HgSe$_{6}$Br$_{2}$ [C2/m, no. 12] by optB86b-vdW → volume 27 Å³/atom
KBa$_{2}$CrTe$_{5}$ [Amm2, no. 38] by r2SCAN+rVV10 (remark: the magnetic order is undecided) → largest atomic moment 3.07 μB, magnetisation 0.00 T, size of the spin polarisation at Fermi level 0.0 %, lead of parallel spins over the best other order -2 meV per magnetic atom
CsLuO$_{2}$ [P6$_{3}$/mmc, no. 194] by PBE → energy of formation -2.6 eV/atom
NaInS$_{2}$ [R$\bar{3}$m, no. 166] by r2SCAN → volume 21 Å³/atom; vs experimental value: volume 20.76 Å³/atom (diffraction)
NiPdS2 [P42/m] by PBE → net moment 0.0 μB/atom
BeGeN$_{2}$ [Pna2$_{1}$, no. 33] by HSE06 → theoretical band gap 5.0 eV; vs experimental value: BeGeN2 (Pmc21): band gap 4.9 eV (powder, diffuse reflectance)
Hf$_{5}$Sn$_{2}$S$_{12}$ [P$\bar{3}$m1, no. 164], spin polarisation off by PBE → volume 28 Å³/atom
AgCNO [Cmcm] by optB86b-vdW → energy of formation 0.3 eV/atom